Calculated properties

We ran r²SCAN+rVV10 on AlGaSTe [P3m1, trigonal] and found that its atomic volume is 26 Å³ per atom.
We ran r2SCAN on Ca2SSe [R-3m] (+1.5% biaxial strain in the (0001) plane) and found that its atomic volume is 25 Å³ per atom.
When WPd2 [Immm] is calculated with EAM (force field), the atomic volume is 16 Å³ per atom.
When Cu2Ga2ScY [P-3m1, trigonal] (at 3 GPa) is calculated with r²SCAN+SOC, the atomic volume is 17 Å³ per atom.
When SnTi2 [I4/mmm, tetragonal] is calculated with PET-OMat-S (machine-learned potential), the atomic volume is 19 Å³ per atom. In experiments on SnTi2 (P63/mmc), the volume is 17.81 Å³/atom (diffraction).
When Li2GeSTe2 [P3m1] is calculated with PBEsol, the atomic volume is 21 Å³ per atom.
When CoGaMn2 [F-43m, cubic] is calculated with SevenNet-l3i5 (machine-learned potential), the atomic volume is 12 Å³ per atom.
When Y3Ga2InN6 [C2/m] is calculated with r²SCAN0, the atomic volume is 13 Å³ per atom.